{"compound": "TiSiO₄", "space_group": "P2₁", "method": "r²SCAN", "remark": "doubtful", "electron effective mass m* [m_0]": 6.27}
{"compound": "gamma-TeO₂", "method": "r²SCAN", "cell volume per atom [Å3/atom]": 15.8, "experimental value": "volume = 15.23 Å³/atom (diffraction)"}
{"compound": "In₄Te₃", "space_group": "Pnnm", "system": "biaxially strained by -1.5% in the (100) plane", "method": "r²SCAN", "calculated E_g [eV]": 0.25, "experimental value": "unstrained In4Te3 (Pnnm): band gap = 0.48 eV"}
{"compound": "CaAgGa3", "space_group": "I-4m2", "method": "HSE", "lowest zone-centre optic mode frequency (negative when imaginary) [cm^-1]": 68.57}
{"compound": "CsH₃Cd₂S₂O₁₀", "space_group": "C2/m", "system": "at the lattice parameters of CsH₃Cu₂S₂O₁₀", "method": "GGA-PBEsol", "bulk modulus [GPa]": 33}
{"compound": "W₂C", "space_group": "P-31m", "method": "AM05", "electronic density of states near the Fermi level (within about 0.2 eV) [states/eV per atom]": 0.559}
{"compound": "Lu₃YO₆", "space_group": "R-3", "system": "at the lattice parameters of Lu₃ScO₆", "method": "r²SCAN-L", "calculated smallest valence-to-conduction band gap at the same k-point [eV]": 4.254}
{"compound": "MoCo7", "space_group": "P-6m2", "method": "r²SCAN", "remark": "doubtful", "C13 [GPa]": 134.9, "C33 [GPa]": 256.0, "C44 [GPa]": 91.20, "largest local spin magnetic moment μ_spin [μ_B]": 2.018, "orbital moment m_orb of the most strongly magnetic element [μ_B]": 0.072, "ν (Hill average)": 0.321}
{"compound": "VHfS₄", "space_group": "I-4", "method": "GGA-PBEsol", "cell volume per atom [Å3/atom]": 24.2}
{"compound": "In₃Al₂N₄As", "space_group": "Imm2", "method": "GGA-PBEsol", "cell volume per atom [Å3/atom]": 15.3}
{"compound": "LaCuSTe", "space_group": "R-3m", "method": "HSE", "remark": "doubtful: it includes the strain energy of another functional's geometry", "formation energy per atom [eV per atom]": -1.45}
{"compound": "Fe₇Cr₆", "space_group": "R-3m", "method": "GGA-PBEsol", "remark": "doubtful", "crystallographic density D_x [g/cm^3]": 8.357, "⟨d_NN⟩ [Å]": 2.294, "lattice parameter a [Å]": 4.495, "cell parameter along the c axis [Å]": 23.95, "average Cr-site bond length (first coordination sphere) [Å]": 2.632}